DFT results

| crystal | symmetry | functional | result | observed |
|---|---|---|---|---|
| Sn2ZnS2Se | Cmc21 | hybrid DFT (HSE06) | calculated smallest direct gap 2.043 eV | - |
| MgGeO3 | R3 | hybrid DFT (HSE06) | calculated band gap 4.68 eV | MgGeO3 (Pbca): optical gap = 5.68 eV (polycrystal, 295 K, diffuse reflectance) |